Within DFT (r2SCAN), SnGe5O12 (P-31m) is found to have a modulus of elasticity in shear of 138 GPa and an elastic modulus of 348 GPa. monoclinic IrOs₂Re₄ (#11) was studied in DFT (r2SCAN), where its modulus of elasticity in shear equals 240 GPa and its elastic modulus equals 602 GPa. Measurements on Lu2Si2O7 (C2/m) find a Young's modulus of 198 GPa (beta (type C), ceramic, 300 K, nanoindentation). Lu2Si2O7 (C2/m) was studied in DFT (r2SCAN), where its modulus of elasticity in shear equals 70 GPa and its elastic modulus equals 184 GPa. Th3P4-type La₃Se₄ was studied in DFT (r2SCAN), where its modulus of elasticity in shear equals 23 GPa and its elastic modulus equals 62 GPa. LuBiSe2 (R-3m) was studied in r²SCAN+rVV10, where its modulus of elasticity in shear equals 17 GPa and its elastic modulus equals 46 GPa. orthorhombic InCsSb₄ (#62) was studied in DFT (r2SCAN), where its modulus of elasticity in shear equals 13 GPa and its elastic modulus equals 33 GPa. Within DFT (r2SCAN), rhombohedral SnRaF₆ (#148) is found to have a modulus of elasticity in shear of 24 GPa and an elastic modulus of 60 GPa. Within DFT (r2SCAN), BaZn2Sb2 (P-3m1) is found to have a modulus of elasticity in shear of 18 GPa and an elastic modulus of 47 GPa. tetragonal BiNa (#123) was studied in r²SCAN+rVV10, where its modulus of elasticity in shear equals 17 GPa and its elastic modulus equals 43 GPa. When GeTe (R3m) is measured, the shear modulus is 20 GPa (resonant ultrasound spectroscopy at room temperature) and the Young's modulus is 50.9 GPa (resonant ultrasound spectroscopy at room temperature). cubic GeTe (Fm-3m) was studied in r²SCAN+rVV10, where its modulus of elasticity in shear equals 48 GPa and its elastic modulus equals 110 GPa. monoclinic Mn₃WDy₃CaB₁₆ (#6) was studied in DFT (r2SCAN), where its modulus of elasticity in shear equals 194 GPa and its elastic modulus equals 441 GPa. NaCaIn2S4 (Imma) was studied in DFT (r2SCAN), where its modulus of elasticity in shear equals 29 GPa and its elastic modulus equals 74 GPa.